Task: estimate the HSE06 result for La$_2$PdCuGe$_2$ (space group P$\bar{6}$m2) (uniaxially strained by +1.6% along [1$\bar{1}$00]).
Answer: calculated band gap 0.00 eV

Task: estimate the HSE06 result for PdSi (space group Pm$\bar{3}$m).
Answer: calculated band gap 0.00 eV
When PdSi (B31, Pnma) is measured, the band gap is 0 eV (a metal, no gap).

Task: estimate the evGW0@r²SCAN result for scheelite-type ScVO4 (space group I41/a) (-0.75% biaxial strain in the (001) plane).
Answer: calculated band gap 4.60 eV
In the lab, unstrained ScVO4 (I41/amd) shows an optical gap of 3.49 eV (77 K, lowest band of the luminescence excitation spectrum).

Q: What does HSE06 give for ScAuAg (space group I4mm) (uniaxially strained by -1% along [110])?
A: The calculated band gap is 0.00 eV.

Task: estimate the r²SCAN+SOC result for Al$_5$N$_2$P$_3$ (space group R3m).
Answer: calculated band gap 0.25 eV

Task: estimate the evGW0@r²SCAN result for Ba$_2$MgS$_2$Cl$_2$ (space group I4/mmm).
Answer: calculated band gap 4.32 eV

Q: What does HSE06 give for ordered Ga$_{0.5}$Al$_{0.5}$BN$_2$ (space group R3m) (under an applied pressure of 20 GPa)?
A: The calculated band gap is 3.91 eV.

Q: What does r²SCAN give for CoPtGe (space group F$\bar{4}$3m) (same cell size and shape as RhPtGe)?
A: The calculated band gap is 0.00 eV.

Task: estimate the r²SCAN+rVV10 result for ordered HfS$_{1.5}$Te$_{0.5}$ (space group P3m1).
Answer: calculated band gap 0.00 eV

Q: What does HSEsol give for alpha-FeSi$_2$ (uniaxially strained by +1% along [001])?
A: The calculated band gap is 0.00 eV.
As measured, unstrained FeSi2 (Cmce) has a band gap of 0.87 eV (direct, optical absorption).

Task: estimate the HISS result for ordered Hf$_{1.5}$Zr$_{0.5}$NS (space group P3m1).
Answer: calculated band gap 0.00 eV

Task: estimate the HISS result for NaNbO$_3$ (space group R3m).
Answer: calculated band gap 4.48 eV
When NaNbO3 (orthorhombic perovskite, Pbcm) is measured, the band gap is 3.45 eV.

Q: What does GGA-PBEsol give for LuCuNO (space group P4/mmm)?
A: The calculated band gap is 0.00 eV.

Q: What does HSE06 give for ordered Hf$_{0.5}$Ti$_{1.5}$Ga (space group P$\bar{3}$m1)?
A: The calculated band gap is 0.00 eV.

Task: estimate the HSE06 result for Al$_2$O$_3$ (space group R3m).
Answer: calculated band gap 6.06 eV
Experiment gives Al2O3 (R-3c) a band gap of 8.8 eV.

Task: estimate the HSE06 result for Cd3ZnS4 (space group P-43m) (at 3 GPa).
Answer: calculated band gap 2.29 eV

Task: estimate the HSE06 result for Au$_4$SiP (space group R$\bar{3}$m).
Answer: calculated band gap 0.00 eV

Q: What does r²SCAN+rVV10 give for AlNi (space group R$\bar{3}$m)?
A: The calculated band gap is 0.00 eV.
In experiments on AlNi (CsCl structure, Pm-3m), the band gap is 0 eV (metallic, no gap).

Task: estimate the LDA result for CoV$_2$S$_6$ (space group C2/m).
Answer: calculated band gap 0.00 eV

Task: estimate the PBEsol+DMFT result for ScPtPdIn (space group F-43m) (-1.2% biaxial strain in the (111) plane).
Answer: calculated band gap 0.00 eV

Q: What does HSE06 give for V$_4$CN$_3$ (space group Cmm2)?
A: The calculated band gap is 0.00 eV.

Q: What does GGA-PBEsol give for AgNiZn2 (space group P4/mmm)?
A: The calculated band gap is 0.00 eV.

Q: What does GGA-PBEsol give for spinel Mg$_2$GeO$_4$ (uniaxially strained by +3% along [001])?
A: The calculated band gap is 3.12 eV.
In experiments on Mg2GeO4 (spinel, Fd-3m), the optical gap is 5.1 eV (film, spectroscopic ellipsometry).

Q: What does HSE06 give for Ba2Ca2Au4As3P (space group Cm) (at 2 GPa)?
A: The calculated band gap is 0.00 eV.